ScAlSi2O7 (C2, No. 5) by DFT-PBE => CBM effective mass 1.72 mₑ
GaAl2N3 (Cmc21) by DFT-PBE => ε(0) 9.4
Ti3NbO8 (P2/m, No. 10), ε_biax = -1.5% in the (100) plane by DFT-PBE => a-axis length 4.792 Å, b 2.938 Å, unit-cell parameter c 9.277 Å, density 4.634 g cm⁻³, mean nearest-neighbour distance 1.971 Å, shortest center-to-vertex distance in the O coordination polyhedron 1.936 Å
ordered Pd2Ge0.5Si0.5 (C2/m, No. 12) by MACE-MPA-0 (machine-learned potential) => atomic volume 15.2 Å³ per atom
RbNa5S6 (Amm2, No. 38), ε_biax = -1.5% in the (010) plane by WC => atomic volume 24.0 Å³ per atom
cubic SrTiO3 (Pm-3m), started as Pm-3m by DFT-PBE => atomic volume 12.2 Å³ per atom [experimental value: volume 11.91 Å³/atom (diffraction)]
SnGeO4 (Pmn21), -3% biaxial strain in the (010) plane by SevenNet-0+D3(BJ) (machine-learned potential) => atomic volume 10.7 Å³ per atom
PdCo3 (Pmmm, No. 47) by DFT-PBEsol => atomic volume 11.6 Å³ per atom